Calculated properties

compound  space group  system  functional  energy of formation [eV per atom]  measured
CrB2 (chromium diboride)  R-3m  -  r2SCAN  -0.34  CrB2 (P6/mmm): formation enthalpy -119 kJ/mol (at 298 K, by solute-solvent drop calorimetry)
Mg7Zn8In5N5S15  Pmc21  -  r2SCAN  -0.96  -
PrIr4Ga intermetallic  P-6m2  -  r2SCAN  -0.52  -
titanium gallium nitride Ti6Ga3N2  P63/mcm  -  r2SCAN  -0.99  -
GeSi3O8  C2  -  r2SCAN  -2.69  -
V3Cr intermetallic  Fm-3m  spin-restricted  r2SCAN  0.04  -
iron cobalt boride Fe5Co4B2  I41/amd  -  r2SCAN  -0.20  -
orthorhombic magnesium germanium nitride  -  -  r2SCAN  -0.73  -
ZrNbAl6 intermetallic  P4/mmm  -  r2SCAN  -0.48  -
Mg2Pd2Si  C2/c  -  r2SCAN  -0.61  -
Cd9O2S7  P-4m2  -  r²SCAN+rVV10  -0.86  -
hafnium niobium zinc boride Hf4Nb2ZnB10  R-3m  -  r2SCAN  -0.90  -
NaB7C2  P4/mmm  -  r²SCAN+rVV10  -0.04  -
Ta6CN2  P-31c  -  r²SCAN+rVV10  -0.97  -
zirconium tantalum carbide ZrTa2C2  Immm  -  r2SCAN  -0.77  -
Y3NiRh2Al3 intermetallic  P-62m  -  PBEsol  -0.79  -
platinum germanide Pt3Ge2  Cmcm  -  r2SCAN  -0.43  -
radium actinium iron oxide RaAcFe2O5  P4/mmm  -  r2SCAN  -2.46  -
ScFe2SiC  Cmcm  -  r2SCAN  -0.42  -
tantalum rhenium silicide TaRe2Si  Fm-3m  -  r2SCAN  -0.27  -
rubidium carbide RbC9  C2/m  -  r2SCAN  -0.05  -
NpTe (neptunium monotelluride)  Fm-3m  -  r²SCAN+rVV10  -1.25  -
tungsten germanide W8Ge  R-3  -  r2SCAN  0.12  -
calcium bismuth oxide Ca4Bi2O9  P-3c1  -  r2SCAN  -2.25  -
Pt3In2Sn intermetallic  P6/mmm  -  r2SCAN  -0.48  -
PrHS  P63/mmc  -  r2SCAN  -1.75  -
HfTaC2  P63/mmc  -  r2SCAN  -0.85  -
Ta2N3F  P-1  -  r2SCAN  -1.69  -
yttrium scandium boride YSc2B6  P6/mmm  -  r2SCAN  -0.80  -
PbHg3CdZn4Sn3O16  P1  -  r2SCAN  -1.31  -
AlTe2Br4  I4/mmm  -  r²SCAN+rVV10  -0.76  -
KTaO3 (KTO)  R-3  -  r2SCAN  -2.88  KTaO3 (perovskite, Pm-3m): formation enthalpy -1408 kJ/mol, or -2.919 eV/atom (powder, calorimetry)